First-principles data

Within PBEsol, MgRu (space group P4/mmm, No. 123) (remark: doubtful: the cell is unstable against strain in DFT) is found to have a C11 of 160.8 GPa, a C12 of 180.2 GPa, a C13 of 96.66 GPa, a C33 of 211.1 GPa and a C44 of 67.47 GPa.
Within r2SCAN, a sheet of CdBi2Te4 (on the lattice of MnBi2Te4) is found to have an ionization energy of 5.3 eV.
Within PBE, GeSiO4 (space group Cmmm, No. 65) (biaxially strained by +1.5% in the (001) plane, cell otherwise fixed) (remark: without LO-TO splitting) is found to have a highest-frequency Γ mode without LO–TO splitting of 817 cm⁻¹.
A two-dimensional crystal of MoNbS4 was studied in PBE, where its lattice parameter along the a axis equals 3.277 Å, its b-axis length equals 5.680 Å, its ⟨dNN⟩ equals 2.431 Å and its thickness between the outermost atoms equals 3.126 Å.
AlB2-type LuSi2 (+0.5% equibiaxial strain in (0001)) was studied in MACE-MPA-0 (machine-learned potential), where its wavenumber of the lowest-lying optical phonon at the Brillouin zone centre (negative if imaginary) equals 139.9 cm⁻¹.
Sn3TiS7Te (space group R3m, No. 160) was studied in PBEsol (remark: doubtful: it includes the strain energy of another functional's geometry), where its E_f equals -0.6 eV atom⁻¹.
Ni6PtMn (space group P4/mmm, No. 123) was studied in PBE, where its density of states within about 0.2 eV of the Fermi energy equals 1.469 states/eV per atom, its near-EF spin polarization equals -51.06 % and its maximum spin magnetic moment on a single atom equals 3.271 Bohr magnetons.
Sn9MnO20 (space group C2/m, No. 12) was studied in r2SCAN, where its total magnetic moment per atom equals 0.1 μ_B/atom.
Within SevenNet-l3i5 (machine-learned potential), NbZrSr2O6 (space group P4/mmm, No. 123) is found to have a mean atomic volume of 14 Å3/atom.
cubic double perovskite OsCaBa2O6 (P = 3 GPa) was studied in PBE, where its density of states within about 0.2 eV of the Fermi energy equals 0.477 states/eV per atom, its near-EF spin polarization equals 81.68 % and its maximum spin magnetic moment on a single atom equals 1.259 Bohr magnetons.
InSn5 (space group F222) was studied in PET-OMat-S (machine-learned potential) (remark: without LO-TO splitting), where its highest-frequency Γ mode without LO–TO splitting equals 119 cm⁻¹.
Cd2SeTe (space group R-3m) was studied in PBE, where its density equals 6.824 g cm⁻³, its ⟨dNN⟩ equals 2.938 Å, its lattice parameter along the a axis equals 4.177 Å, its unit-cell edge length c equals 20.84 Å and its average Cd-site bond length (6 nearest neighbors) equals 2.974 Å.
Within PBE, AlFe2B2 (space group Cmmm, No. 65) (+0.5% equibiaxial strain in (100)) is found to have a lattice parameter along the a axis of 2.906 Å, a b-axis length of 11.08 Å, a unit-cell edge length c of 2.867 Å, a density of 5.769 g cm⁻³, a ⟨dNN⟩ of 2.013 Å and a min. Al–1NN distance of 2.285 Å. As measured, AlFe2B2 (orthorhombic AlFe2B2 type, Cmmm) has a = 2.926, b = 11.025, c = 2.871 Å (300 K, X-ray powder diffraction, on the paper's own axes).
h-WO3 (space group P6/mmm, No. 191) was studied in AM05, where its calculated minimum direct band gap equals 1.310 eV. Experiment gives WO3 (P21/c) a smallest direct gap of 3.5 eV (direct optical gap, photoelectrochemical).
Within WC, CSi3O8 (space group C2/m, No. 12) (remark: doubtful) is found to have an average electron effective mass of 2.06 m0.
GaZn3PAs2 (space group P-6m2, No. 187) was studied in PET-OMAD-S (machine-learned potential), where its wavenumber of the lowest-lying optical phonon at the Brillouin zone centre (negative if imaginary) equals -67.66 cm⁻¹.